Simulation summary

PBEsol run on K₂SrCd₂S₄ in C2/m finished: ΔEf = -1.2 eV/atom
rigid-ion Morse (force field) run on MgO in P4₂/mnm, -0.5% uniaxial strain along [110] finished: volume = 13 Å³ per atom; vs experiment: unstrained MgO (Fm-3m): volume 9.33 Å³/atom (298 K, diffraction)
PBEsol run on Ba₂MgCrO₆ in I4/mmm, on the lattice of Sr2MgCrO6 finished: average nearest-neighbor distance ⟨dNN⟩ = 2.015 Å, ⟨d⟩ from the Ba site to its 12 NNs = 2.721 Å
HSE12s run on ordered Sc₀.₇₅Al₀.₂₅N in Pm3̄m, +4.5% biaxial strain in the (001) plane, other dimensions held finished: calculated Eg^dir = 1.689 eV
HSE06 run on Bi₆WO₁₂ in R3̄ finished: calculated Eg^dir = 3.673 eV
WC run on BaZrO₃ in R3̄c finished: calculated Eg^dir = 3.187 eV; vs experiment: BaZrO3 (cubic perovskite, Pm-3m): smallest direct gap 4.86 eV (UV-visible transmittance)
PET-MAD-S 1.6+D3(BJ) (machine-learned potential) run on ordered BiSbS₁.₅Te₁.₅ in R3̄m finished: Voigt–Reuss–Hill shear modulus = 19.78 GPa, Young's modulus (Voigt–Reuss–Hill average) = 50.02 GPa, stiffness matrix element C11 = 75.83 GPa, stiffness matrix element C12 = 23.33 GPa, stiffness matrix element C13 = 21.81 GPa, stiffness matrix element C33 = 44.19 GPa
BLYP run on Sr₂CaZn₃ in P4/mmm finished: volume = 28 Å³ per atom
PBEsol run on CsVS₂ in C2/c, on the lattice of CsVSe2 finished: magnetization M = 0.1 Bohr magnetons per atom
r²SCAN+D3(BJ) run on Li₃PS₄ in I4̄2m, on the lattice of Li3PSe4 finished: static dielectric constant = 10
r²SCAN+D3(BJ)-ATM run on LaPdGeP in P4/nmm finished: DOS near EF (about ±0.2 eV) = 0.429 states/eV per atom
PBEsol run on AuCuGa₂Te₄ in I4̄2m finished: volume = 28 Å³ per atom
SevenNet-0 (machine-learned potential) run on Mg₅HgO₆ in P6̄m2 finished: Voigt–Reuss–Hill shear modulus = 35.39 GPa, Young's modulus (Voigt–Reuss–Hill average) = 96.37 GPa, stiffness matrix element C11 = 159.0 GPa, stiffness matrix element C12 = 122.7 GPa, stiffness matrix element C13 = 79.46 GPa, stiffness matrix element C33 = 166.1 GPa
PBEsol run on CdMg3Se4 in R-3m (remark: without LO-TO splitting) finished: maximum zone-center phonon frequency (no LO-TO splitting) = 317 cm⁻¹
HSE06 run on ZrCo₂Sn in I4/mmm finished: magnetization M = 0.6 Bohr magnetons per atom; vs experiment: ZrCo2Sn (Fm-3m): saturation moment per atom 0.4525 μB
PET-MAD-S 1.6 (machine-learned potential) run on InAlBP₃ in Cm (remark: without LO-TO splitting) finished: maximum zone-center phonon frequency (no LO-TO splitting) = 664 cm⁻¹
r²SCAN run on BaPtGaSn2 in I4mm finished: electron-phonon resistivity at 300 K = 26 μΩ-cm
rVV10 run on Sc2CF2 in R-3m, +1.5% biaxial strain in the (0001) plane finished: volume = 14 Å³ per atom
GW (G0W0 from HSE06) run on Rb₂BiIO₆ in Fm3̄m finished: calculated Eg^dir = 3.689 eV
PBEsol run on CdSe in Fm-3m, +2% biaxial strain in the (001) plane finished: DOS near EF (about ±0.2 eV) = 0.295 states/eV per atom, Fermi-surface average of vF = 4.092 10⁵ m/s, total energy per atom referenced to zero strain = 6.874 meV atom⁻¹, direction-averaged in-plane stress σip (positive for tension) = 2.404 GPa
HSE06 run on Pb₆S₅Te in C2/m finished: crystallographic density Dx = 7.587 g/cm3, average nearest-neighbor distance ⟨dNN⟩ = 2.954 Å, length of lattice vector a = 7.418 Å, b-axis lattice constant = 12.91 Å, cell parameter along the c axis = 7.431 Å, ∠(a, c) of the conventional cell = 109.7 deg
SevenNet-0 (machine-learned potential) run on Sn2AsS in R-3m finished: frequency of the lowest Γ-point optical mode (negative values denote imaginary frequencies) = -86.09 cm⁻¹
PET-OMat-S+D3(BJ) (machine-learned potential) run on ordered Ga₀.₇₅Al₀.₂₅P₀.₂₅As₀.₇₅ in P3m1, +2% biaxial strain in the (0001) plane finished: frequency of the lowest Γ-point optical mode (negative values denote imaginary frequencies) = 48.41 cm⁻¹
SevenNet-l3i5 (machine-learned potential) run on HfRh₂Cu in Fm3̄m finished: ΔEf = -0.7 eV/atom